AlCuPdRh (#216) by vdW-DF-cx → ΔHf -0.60 eV per atom
Pd2Zn3 (#166) by PBEsol → C33 218.2 GPa, C44 39.94 GPa, νH 0.367, speed of sound (longitudinal, polycrystalline) 4.511 km/s, transverse elastic wave velocity in the polycrystal 2.067 km/s, Debye temperature ΘD from the average sound velocity 288.9 K
Sr2TaNbF14 (Pm), -0.75% biaxial strain in the (001) plane by r2SCAN (remark: without LO-TO splitting) → maximum zone-center phonon frequency (no LO-TO splitting) 662 cm-1
PdSeSr2 (#166), same cell size and shape as Ba2PdSe by GLLB-SC → calculated bandgap energy 2.22 eV
MgO6Ta2 (#12) by MACE-MPA-0 (machine-learned potential) → incompressibility 107 GPa [experiment: MgO6Ta2 (P42/mnm): bulk modulus 205.8 GPa (powder, high-pressure synchrotron X-ray diffraction)]
Al2Fe7 (#164), at 3 GPa by r²SCAN+rVV10 → density of electronic states g(E) within roughly 0.2 eV on either side of the Fermi level 0.490 states/eV per atom, spin polarization ratio near the Fermi energy -37.39 %, maximum atom-resolved spin moment 2.604 μ_B
LaNiBi (F-43m) by PBEsol → calculated Eg (direct) 0.790 eV
Al2As4MgSn (#121) by HSE06 → ΔHf -0.50 eV per atom
Ir3Al5 (P2/m) by PET-MAD-S 1.6 (machine-learned potential) → cell volume per atom 15.6 Å³ per atom
C4CaN4S4Sn (#5), same cell size and shape as CaPbC4N4S4 by HSE06 → calculated Eg (direct) 3.791 eV
AuAsO2 (P21/m) by HSE06 → calculated bandgap energy 2.39 eV
N (#194), at 1 GPa by rev-vdW-DF2 → lowest q = 0 optical phonon frequency ν_opt (minus sign if imaginary) 60.87 cm-1